Calculated properties

When Zn₂MgS₃ in P4̄m2, #115 is calculated with r²SCAN+D3(BJ), the cell volume per atom is 20.2 Å^3/atom. In the lab, ZnTe (F-43m) shows a volume of 28.22 Å³/atom (diffraction). When ZnTe in I4/m is calculated with r²SCAN, the cell volume per atom is 34.0 Å^3/atom. When In₂GaBAs₄ in P3m1, #156 is calculated with r²SCAN, the cell volume per atom is 23.3 Å^3/atom. When TiAl3-type InPd₃ (5 GPa) is calculated with r²SCAN, the cell volume per atom is 15.5 Å^3/atom. When IrCuAl2 in Cmme is calculated with LDA, the cell volume per atom is 12.9 Å^3/atom. We ran BLYP on Zn₃CdO₄ in P4̄m2, #115 and found that its cell volume per atom is 13.7 Å^3/atom. When RbAu2SbSe4 in I222 (at 1.5 GPa) is calculated with r²SCAN, the cell volume per atom is 29.8 Å^3/atom. Experiment gives HfPbO3 (Pbam) a volume of 13.97 Å³/atom (diffraction). When HfPbO₃ in R3̄, #148 is calculated with optB88-vdW, the cell volume per atom is 16.2 Å^3/atom. In experiments on AuKO2 (Pmmm), the volume is 15.75 Å³/atom (diffraction). We ran vdW-DF2 on AuKO₂ in Cmcm, #63 (remark: doubtful: it relaxed to a cell whose proportions differ from the given one's by over 8%) and found that its cell volume per atom is 20.1 Å^3/atom. We ran GGA-PBEsol on InTlFr₂Cl₆ in Fm3̄m, #225 and found that its cell volume per atom is 33.3 Å^3/atom. When Al₂CuAgO₄ in P6̄m2, #187 is calculated with GGA-PBEsol, the cell volume per atom is 10.5 Å^3/atom. We ran GGA-PBEsol on Bi₂Ba₃ in P3̄m1, #164 and found that its cell volume per atom is 44.7 Å^3/atom. When HgZn₄O₅ in I4/m, #87 is calculated with GGA-PBEsol, the cell volume per atom is 10.7 Å^3/atom. When Ti₂HfN in Cmmm, #65 is calculated with HSE06, the cell volume per atom is 14.8 Å^3/atom. When In₄P₃Sb in Amm2, #38 (+1.5% biaxial strain parallel to (100)) is calculated with SOGGA, the cell volume per atom is 27.8 Å^3/atom. When Sc₂CH₂ in P3̄m1, #164 (+1% biaxial strain parallel to (0001)) is calculated with AM05, the cell volume per atom is 10.7 Å^3/atom. When InCu₅ in C2/m, #12 (+1.5% biaxial strain parallel to (001)) is calculated with PET-OMat-S (machine-learned potential), the cell volume per atom is 13.7 Å^3/atom. We ran r²SCAN on AlNi₂Y₂ in Immm, #71 and found that its cell volume per atom is 18.7 Å^3/atom. We ran HSE06 on SnCu₂Au₂Sb in I4mm, #107 (-2% biaxial strain parallel to (001)) and found that its cell volume per atom is 18.3 Å^3/atom. We ran GGA-PBEsol on InMgNO in Pmc2₁, #26 and found that its cell volume per atom is 13.9 Å^3/atom. When GeSi₇ in Amm2, #38 is calculated with r²SCAN, the cell volume per atom is 20.4 Å^3/atom. We ran SevenNet-l3i5 (machine-learned potential) on Al₃ScSi₂O₁₀ in Pnn2, #34 and found that its cell volume per atom is 11.7 Å^3/atom. We ran GGA-PBEsol on BaCa8AsP5 in P1 and found that its cell volume per atom is 27.4 Å^3/atom. Experiment gives unstrained TaS2 (Fmm2) a volume of 35.06 Å³/atom (diffraction). We ran optB88-vdW on 3R-TaS2 in R3m (-1% uniaxial strain along [0001]) and found that its cell volume per atom is 19.4 Å^3/atom. We ran GGA-PBEsol on Ge3Si6C in Cm (+3% uniaxial strain along [001]) and found that its cell volume per atom is 19.0 Å^3/atom. We ran TM on Pb5SSe2Te2 in I4mm and found that its cell volume per atom is 30.5 Å^3/atom. We ran r²SCAN+D3(BJ) on TaHfMoS6 in P3m1 and found that its cell volume per atom is 19.6 Å^3/atom. We ran BLYP on Al₂Hf in Cmmm, #65 and found that its cell volume per atom is 18.5 Å^3/atom. As measured, Zr3Sn (Pm-3n) has a volume of 22.31 Å³/atom (diffraction). When Zr3Sn in Cmcm is calculated with HSE06, the cell volume per atom is 22.2 Å^3/atom. We ran HISS on IrTlTe₂ in P3̄m1, #164 and found that its cell volume per atom is 27.5 Å^3/atom. When MgZnCd5Te7 in Cm (at 1 GPa) is calculated with PET-OMAD-S (machine-learned potential), the cell volume per atom is 32.4 Å^3/atom. When CuSrP in P6₃/mmc, #194 is calculated with r²SCAN-L, the cell volume per atom is 20.7 Å^3/atom.